AgCu (P63/mmc, No. 194)
functional: r2SCAN
product of resistivity and electron mean free path in the ab plane: 13.69 10⁻¹⁶ Ω m²
(ρλ)_c: 10.25 10⁻¹⁶ Ω m²

ZrPtGe (P63mc)
functional: SOGGA
atomic volume: 17.3 Å^3/atom
lab value: ZrPtGe (Pnma): volume 16.91 Å³/atom (295 K, diffraction)